Calculated properties

Na4GeO3 (space group Cc) (on the lattice of Na4SnO3) was studied in r2SCAN+D3(BJ), where its calculated band-gap energy equals 2.13 eV.
Within PBEsol, PtCuGe₂ (space group Pnnm) is found to have a formation energy per atom of -0.26 eV per atom.
quartz (SiO₂) (space group P3₂21) was studied in r2SCAN, where its atomic volume equals 12.6 Å3/atom. When SiO2 (P3221) is measured, the volume is 12.54 Å³/atom (diffraction).
ordered In₁.₅Al₀.₅O₃ (space group R3) (+1.5% isotropic strain within the (11-20) plane) was studied in HSE06@PBE, where its calculated band-gap energy equals 3.18 eV.
VPb₂ (space group P6₂22) was studied in PBEsol, where its formation energy per atom equals 0.52 eV per atom.
Within MACE-MPA-0 (machine-learned potential), Li₂H₂OS (space group Pm) (remark: doubtful: it includes the strain energy of another functional's geometry) is found to have a formation energy per atom of -1.10 eV per atom.
Within PET-MAD-S 1.6 (machine-learned potential), NaAgCl₂ (space group P4/mmm) is found to have a formation energy per atom of -1.38 eV per atom.
YScN₂ (space group P4/mmm) (uniaxially strained by -0.8% along [110]) was studied in PBE, where its strain averaged over the two transverse directions equals 0.171 %.
Ga4PAs3 (space group R3m) (-4.5% uniaxial strain along [0001]) was studied in PBE, where its strain averaged over the two transverse directions equals 0.894 %.
TaWTe4 (space group P-6m2) was studied in rev-vdW-DF2, where its formation energy per atom equals -0.17 eV per atom.
Within PBE+D3(BJ), WS2 (space group P63/mmc) (+4.5% biaxial strain in the (0001) plane) is found to have a calculated band-gap energy of 0.42 eV. Measurements on unstrained WS2 (P63/mmc) find a band gap of 1.3 eV (approximate).
CoPtCu (space group P3m1) was studied in LAK, where its mean density of states in a window of roughly ±0.2 eV centred on E_F equals 0.670 states/eV per atom, its mean carrier speed at the Fermi energy equals 4.596 10⁵ m/s, its spin polarization P close to the Fermi level equals -54.89 % and its maximum local spin moment equals 2.152 μB.
Within PBEsol, ScCu₂ (space group I4/mmm) (at 10 GPa) is found to have a mean density of states in a window of roughly ±0.2 eV centred on E_F of 0.369 states/eV per atom, a mean carrier speed at the Fermi energy of 5.132 10⁵ m/s and a melting point of 1382 K. In experiments on ScCu2 (I4/mmm) at ambient pressure, the melting point is 1263 K.
AuSn₂Bi₂ (space group C222) (cell parameters taken from AuSn₂Sb₂) was studied in r2SCAN, where its mean density of states in a window of roughly ±0.2 eV centred on E_F equals 0.465 states/eV per atom.
RbWAs₂F (space group P4/mmm) was studied in PBE, where its mean density of states in a window of roughly ±0.2 eV centred on E_F equals 0.580 states/eV per atom.
Within PBE, Hf₅ZrN₆ (space group P2/m) (shear strain of +3.38% between the [010] and [001] directions) is found to have a mean density of states in a window of roughly ±0.4 eV centred on E_F of 0.292 states/eV per atom, a total energy per atom referenced to zero strain of 8.010 meV atom⁻¹ and a σ_shear of 6.566 GPa.
Cd₆ZnS₇ (space group Cm) (shear strain of +1.12% between the [100] and [010] directions) was studied in PBEsol, where its electron effective mass equals 0.12 m_e.
Within PET-OMat-S (machine-learned potential), Ti₂PdNiSi₄ (space group Pm) is found to have a formation energy per atom of -0.44 eV per atom.
Within PET-MAD-S 1.6 (machine-learned potential), ordered Si₀.₅Ge₀.₅ (space group P6₃mc) (relaxed from P63mc) is found to have an atomic volume of 21.4 Å3/atom.
Within LDA, rock-salt InAs (space group Fm-3m) is found to have an atomic volume of 22.2 Å3/atom. Measurements on InAs (F-43m) find a volume of 27.79 Å³/atom (diffraction).
Within PBE, MnSiCO (space group Cm) (-0.75% isotropic strain within the (001) plane) is found to have a magnetic moment per atom of 0.00 μB/atom.
Within PBEsol+D3(BJ), ordered In₀.₅Ga₀.₅N (space group P4/mmm) is found to have an atomic volume of 10.9 Å3/atom.
In2GeSiO7 (space group Cm) (-2% biaxial strain in the (001) plane) was studied in HSE06@PBE, where its calculated band-gap energy equals 4.22 eV.
Within PBE0@PBE, PbSiO3 (space group Pm-3m) is found to have a calculated E_g^dir of 4.939 eV.
MgAl₂S₂Se₂ (space group I4₁md) (+3.6% isotropic strain within the (001) plane) was studied in PBEsol, where its lattice parameter a equals 7.638 angstrom, its unit cell dimension c equals 9.953 angstrom, its ρ equals 3.436 g/cm3, its average nearest-neighbor distance ⟨d_NN⟩ equals 2.450 angstrom, its shortest Mg–neighbor distance in the first coordination shell equals 2.459 angstrom and its longest Mg–neighbour distance in the first coordination sphere equals 2.548 angstrom.
Within PBE, SiGa (space group I-4m2) is found to have a formation energy per atom of 0.27 eV per atom.
delafossite-type CuTaN₂ (uniaxially strained by -3% along [1-100]) was studied in PBE (remark: doubtful), where its electron effective mass equals 0.36 m_e.
Within LDA, hcp Ni (space group P63/mmc) (remark: doubtful) is found to have a mean carrier speed at the Fermi energy of 1.903 10⁵ m/s.
TiFe₃O₆ (space group R3) (+1% isotropic strain within the (0001) plane) was studied in SevenNet-0 (machine-learned potential), where its atomic volume equals 10.8 Å3/atom.
Within LDA, GaB3N3P (space group Pmm2) (at 2 GPa) is found to have a calculated E_g^dir of 1.553 eV.
Ga₃P₂As (space group P3m1) (cell parameters taken from In₃P₂As) was studied in PBE, where its lowest zone-center optical phonon frequency (negative if imaginary) equals 66.58 cm^-1.
Within PBE+D3(BJ), InB3N4 (space group P-6m2) is found to have an atomic volume of 11.9 Å3/atom.